Computed values

formula	space group	system	measured	method	remark	average volume per atom [Å³/atom]
NiSn	P63/mmc	uniaxial strain ∥ [0001]: -1.5%	unstrained NiSn (P63/mmc): volume 18.18 Å³/atom (diffraction)	HSE06	-	16.8
MgSe	R3m	-	-	PBEsol	-	26.1
ScMoV4	F-43m	-	-	HSE06	-	14.9
Sc7Ti	P-6m2	-	-	r²SCAN	-	23.8
ZrNi2Sb	P63/mmc	-	-	PBEsol	-	15.5
K2MgCdSb2	P-4m2	-	-	vdW-DF-C09	-	30.6
V4NiGa	Cmmm	-	-	MACE-MPA-0 (machine-learned potential)	-	13.4
ordered Ge0.75Si0.25	P3m1	+2% biaxial strain parallel to (0001)	-	PBEsol	-	22.7
Rb2CdSnBr6	R3	-	-	PET-MAD-S 1.6 (machine-learned potential)	-	35.3
TaIrRhZn	I-4m2	uniaxial strain ∥ [001]: -0.75%	-	LAK	-	15.2
InAlSe3	Cc	-	-	r²SCAN	-	27.6
MgFe2O3	Immm	-	-	r²SCAN	-	9.6
TiHfS2Se2	P-3m1	at 6 GPa	-	r2SCAN+D3(BJ)	-	19.7
SrCa3Mg6Ga2	R3m	-	-	r2SCAN+SOC	-	26.4
Ag3AuSe2	R-3m	-	Ag3AuSe2 (I4132): volume 20.62 Å³/atom (diffraction)	LDA	doubtful: it relaxed to a cell whose proportions differ from the given one's by over 8%	27.5
CsRb3H4Se4	P1	-2% uniaxial strain along [100]	-	PBEsol	-	28.8
Ir4P4TeS3	R3	-	-	PBEsol	-	15.8
LaGa4	I4/mmm	-	-	vdW-DF	-	22.7
WO2	Fm-3m	-	WO2 (P21/c): volume 11.09 Å³/atom (diffraction)	PBEsol	-	9.7
W2RuPt	P4/mmm	-	-	PET-OMAD-S (machine-learned potential)	-	14.8
CsKPdO2	C2/m	-	-	mBEEF	-	20.0
AuFe2Zn	P4/mmm	-	-	optB88-vdW	-	14.0
K2CrH5	P4/mmm	-	-	PBEsol	not the ground state	15.6
Na2Ba	P63/mmc	-	volume 47.33 Å³/atom (diffraction)	PET-OMAD-S (machine-learned potential)	-	43.7
HgP2	Pna21	uniaxial strain ∥ [001]: +0.75%	-	PET-OMat-S (machine-learned potential)	-	23.9
MoIr2Zn	Cmmm	-	-	MACE-MPA-0 (machine-learned potential)	-	14.5
ZrPdGe	P-6m2	-	-	WC	-	16.9
SnTe	Cmcm	-	SnTe (Fm-3m): volume 31.55 Å³/atom (diffraction)	SCAN+rVV10	-	37.3
ZrCuIn5	P4/mmm	-	-	PET-MAD-S 1.6 (machine-learned potential)	-	21.8
BaSrScNbO6	Cm	+0.5% biaxial strain parallel to (001)	-	r²SCAN	-	13.7
Ga2NSb	Pmc21	at 2 GPa	-	HSEsol+SOC	-	17.8
Cu2TlAlSeS3	P1	-	-	PBEsol	-	20.6